With GGA-PBEsol, we obtain for ZnGeN2 (space group R-3m) a unit cell dimension a of 2.956 angstrom, a unit-cell edge length c of 15.07 angstrom, a density of 7.249 g/cc, an average nearest-neighbor distance of 2.078 angstrom and an average distance between Ge and its 6 nearest neighbours of 2.033 angstrom.

Calculations on CoWP (space group Pnma) with GGA-PBEsol yield a unit cell dimension a of 5.738 angstrom, a lattice constant b of 3.711 angstrom, a unit-cell edge length c of 6.684 angstrom, a density of 12.78 g/cc, an average nearest-neighbor distance of 2.236 angstrom and a shortest nearest-neighbor distance of 2.169 angstrom.

With r²SCAN, we obtain for B2 AlSc (space group Pm-3m, No. 221) a unit cell dimension a of 3.370 angstrom. As measured, it has a = 3.45 Å (CsCl type, 298 K).

With GGA-PBE, we obtain for a Ge atom occupying an As lattice site (GeAs) (next to 4 Ga) in AlGa2NAs2 (space group Imm2, No. 44) (1 of 10 replaced) a unit cell dimension a of 3.662 angstrom, a lattice constant b of 3.866 angstrom, a unit-cell edge length c of 15.89 angstrom, a mean dopant-site bond length (CN = 4) of 2.413 angstrom and a relative change in volume per atom of 0.209 %.

Calculations on monoclinic AlGaO3 with GGA-PBEsol yield a unit cell dimension a of 12.11 angstrom, a lattice constant b of 2.997 angstrom and a unit-cell edge length c of 5.714 angstrom.

With PBE+D3(BJ), we obtain for a Bi atom occupying a Te lattice site (BiTe) in ordered W0.5Mo0.5S1.5Te0.5 (space group P3m1, No. 156) (1 of 4 replaced) a unit cell dimension a of 3.220 angstrom, a unit-cell edge length c of 12.54 angstrom, a mean dopant-site bond length (CN = 3) of 2.907 angstrom and a relative change in volume per atom of -0.084 %.

Calculations on kesterite copper zinc tin sulphide (at a (001) biaxial strain of -1.6%) with GGA-PBEsol yield a unit cell dimension a of 5.296 angstrom and a unit-cell edge length c of 10.98 angstrom. As measured, unstrained Cu2ZnSnS4 (tetragonal, I-4) has a = 5.43, c = 10.81 Å.

Calculations on FeB-type lanthanum monosilicide (space group Pnma, No. 62) with GGA-PBE yield a unit cell dimension a of 8.454 angstrom, a lattice constant b of 4.009 angstrom, a unit-cell edge length c of 6.054 angstrom, a density of 5.406 g/cc, an average nearest-neighbor distance of 2.831 angstrom and a shortest nearest-neighbor distance of 2.516 angstrom. Experiment gives it a = 8.392, b = 3.999, c = 6.062 Å (X-ray diffraction, on the paper's own axes) and a density of 5.386 g/cm³ (orthorhombic, X-ray density).

Calculations on a Ti atom occupying a Hf lattice site (TiHf) in tetratantalum hafnium pentacarbide (HfTa4C5) (space group R-3m, No. 166) (1 of 4 replaced) with r²SCAN yield a unit cell dimension a of 3.170 angstrom, a unit-cell edge length c of 38.78 angstrom, a mean dopant-site bond length (CN = 6) of 2.244 angstrom and a relative change in volume per atom of -0.847 %.

Calculations on a Bi atom occupying a Nb lattice site (BiNb) in WNbS4 (space group P-6m2, No. 187) (1 of 4 replaced) with rVV10 yield a unit cell dimension a of 3.357 angstrom, a unit-cell edge length c of 12.36 angstrom, a mean dopant-site bond length (CN = 6) of 2.701 angstrom and a relative change in volume per atom of 4.294 %.

With GGA-PBEsol, we obtain for Al9Fe2Ba (space group P6/mmm, No. 191) a unit cell dimension a of 7.944 angstrom, a unit-cell edge length c of 3.895 angstrom, a density of 3.837 g/cc, an average nearest-neighbor distance of 2.516 angstrom and an average distance between Fe and its 9 nearest neighbours of 2.450 angstrom. Measurements on it find a = 8.04, c = 3.89 Å (single crystal, X-ray diffraction) and a density of 3.64 g/cm³ (single crystal, measured density).

With GGA-PBEsol, we obtain for molybdenum mononitride (MoN) (space group P6_3/mmc, No. 194) a unit cell dimension a of 2.831 angstrom, a unit-cell edge length c of 11.30 angstrom, a density of 9.308 g/cc, an average nearest-neighbor distance of 2.146 angstrom and a shortest nearest-neighbor distance of 2.130 angstrom. Experimentally, MoN (phase not stated) has a density of 9180 kg/m³.

Calculations on a Mn atom occupying a Zn lattice site (MnZn) in ordered Mg0.5Zn0.5O (space group P3m1, No. 156) (1 of 9 replaced) with GGA-PBEsol yield a unit cell dimension a of 3.272 angstrom, a unit-cell edge length c of 5.141 angstrom, a mean dopant-site bond length (CN = 4) of 2.026 angstrom and a relative change in volume per atom of 0.501 %.

With r²SCAN, we obtain for ordered Ta0.5Nb0.5As0.25P0.75 (space group C2, No. 5) a unit cell dimension a of 4.754 angstrom, a lattice constant b of 11.50 angstrom, a unit-cell edge length c of 4.753 angstrom and a conventional unit cell angle β of 90.57 degrees.

Calculations on a Na atom occupying a Hf lattice site (NaHf) in Zr3HfC3N (space group R3m, No. 160) (1 of 4 replaced) with GGA-PBEsol yield a unit cell dimension a of 3.280 angstrom, a unit-cell edge length c of 32.13 angstrom, a mean dopant-site bond length (CN = 6) of 2.397 angstrom and a relative change in volume per atom of 0.483 %.

Calculations on a N atom occupying a Si lattice site (NSi) in Sn3Ge2Si (space group P3m1, No. 156) (1 of 4 replaced) with GGA-PBE yield a unit cell dimension a of 4.294 angstrom, a unit-cell edge length c of 10.62 angstrom, a mean dopant-site bond length (CN = 4) of 2.273 angstrom and a relative change in volume per atom of -3.907 %.

With GGA-PBEsol, we obtain for 6H-zinc monosulfide (space group P6_3mc, No. 186) a unit cell dimension a of 3.790 angstrom and a unit-cell edge length c of 18.59 angstrom. Measurements on it find a = 3.82, c = 18.72 Å (6H).

With r²SCAN, we obtain for an ultrathin sheet of BiSbSe2Te a unit cell dimension a of 4.186 angstrom and a z_max − z_min of the atomic positions of 7.021 angstrom.

With r²SCAN, we obtain for a C atom occupying a N lattice site (C_{N}) (next to 6 Nb) in VNb3N4 (space group P-6m2, No. 187) (6.25% C-doped) a unit cell dimension a of 2.937 angstrom, a unit-cell edge length c of 10.91 angstrom, a mean dopant-site bond length (CN = 6) of 2.187 angstrom and a relative change in volume per atom of 0.247 %.

With GGA-PBEsol, we obtain for W2Hf2N5 (space group C2/m, No. 12) a unit cell dimension a of 9.619 angstrom, a lattice constant b of 4.256 angstrom, a unit-cell edge length c of 6.811 angstrom, a density of 13.10 g/cc, an average nearest-neighbor distance of 2.096 angstrom and a conventional unit cell angle β of 133.7 degrees.

Calculations on a (110) film of MgSc2Al (about 7 Å thick) with GGA-PBEsol yield a unit cell dimension a of 4.856 angstrom, a lattice constant b of 6.868 angstrom, an average nearest-neighbor distance of 2.927 angstrom and a z_max − z_min of the atomic positions of 5.450 angstrom.

Calculations on a W atom occupying a Ta lattice site (WTa) (site 1 of 2) in NbTa2P3 (space group C2, No. 5) (1 of 10 replaced) with r²SCAN yield a unit cell dimension a of 3.317 angstrom, a lattice constant b of 17.23 angstrom, a unit-cell edge length c of 3.308 angstrom, a mean dopant-site bond length (CN = 6) of 2.502 angstrom and a relative change in volume per atom of -0.687 %.

With GGA-PBEsol, we obtain for RuMo (space group P-6m2, No. 187) a unit cell dimension a of 2.739 angstrom, a unit-cell edge length c of 4.402 angstrom, a density of 11.44 g/cc, an average nearest-neighbor distance of 2.710 angstrom and a shortest nearest-neighbor distance of 2.710 angstrom.

Calculations on a Ga atom occupying an As lattice site (GaAs) in MnP-type cobalt monoarsenide (1 of 16 replaced) with GGA-PBE yield a unit cell dimension a of 5.264 angstrom, a lattice constant b of 3.489 angstrom, a unit-cell edge length c of 5.841 angstrom, a mean dopant-site bond length (CN = 6) of 2.475 angstrom and a relative change in volume per atom of -0.436 %.